First-principles data

With r²SCAN, we obtain for WC-type molybdenum mononitride [P-6m2] (remark: without LO-TO splitting) a highest optical phonon frequency at Γ of 496 1/cm.
With PBEsol, we obtain for B2 cobalt aluminide (P = 5 GPa) a density of states within about 0.2 eV of the Fermi energy of 0.388 states/eV per atom.
Calculations on vacancy-ordered double perovskite cesium tin(IV) chloride ((001)-plane biaxial strain: +2%) with PBE0@PBE yield a calculated energy band gap of 4.72 eV. In experiments on unstrained Cs2SnCl6 (Fm-3m), the optical gap is 4.89 eV (powder, diffuse reflectance).
Calculations on WGa3In3O12 [R3] ((0001)-plane biaxial strain: +1%) with PET-OMat-S (machine-learned potential) yield a volume of 11.9 Å^3/atom.
With PET-MAD-S 1.6+D3(BJ) (machine-learned potential), we obtain for HfO2 [P42/nmc] (-1.5% biaxial strain in the (001) plane) a volume of 10.8 Å^3/atom. In experiments on unstrained HfO2 (P21/c), the volume is 11.53 Å³/atom (diffraction).
With PBEsol, we obtain for Fe3MnY4Si4 [P-4m2] (constrained to the La4MnFe3Si4 lattice) a mean distance to the closest neighbouring atom of 2.552 Å and an average distance from the Y site to its first coordination shell of 2.988 Å.
Calculations on iron [I4/mmm] with SevenNet-0 (machine-learned potential) (remark: doubtful) yield a volume of 10.7 Å^3/atom. In experiments on Fe (Im-3m), the volume is 11.78 Å³/atom (diffraction).
With PBEsol, we obtain for niobium tin carbide MAX phase [P6_3/mmc] an E_form of -0.54 eV per atom.
With Stillinger-Weber (force field), we obtain for Hg5S4Se [I-4m2] a Voigt–Reuss–Hill shear modulus of 22.94 GPa, a Hill-averaged Young's modulus of 61.53 GPa, an elastic stiffness coefficient c11 of 98.28 GPa, an elastic stiffness coefficient c12 of 42.62 GPa, an elastic stiffness coefficient c13 of 53.14 GPa and an elastic stiffness coefficient c33 of 87.38 GPa.
With PBEsol, we obtain for NaBeSb [P63/mmc] (-2.4% biaxial strain in the (0001) plane) a volume of 21.9 Å^3/atom. In experiments on unstrained NaBeSb (P63/mmc), the volume is 23.10 Å³/atom (diffraction).
Calculations on Cd3STe2 [P3m1] with PBE yield a Voigt–Reuss–Hill shear modulus of 13.51 GPa, a Hill-averaged Young's modulus of 36.26 GPa, an elastic stiffness coefficient c11 of 59.18 GPa, an elastic stiffness coefficient c12 of 28.79 GPa, an elastic stiffness coefficient c13 of 25.83 GPa and an elastic stiffness coefficient c33 of 65.69 GPa.
Calculations on IrRh2Al [P4/mmm] with PET-OMat-S (machine-learned potential) yield a Voigt–Reuss–Hill shear modulus of 119.9 GPa, a Hill-averaged Young's modulus of 305.9 GPa, an elastic stiffness coefficient c11 of 412.5 GPa, an elastic stiffness coefficient c12 of 122.4 GPa, an elastic stiffness coefficient c13 of 175.1 GPa and an elastic stiffness coefficient c33 of 292.2 GPa.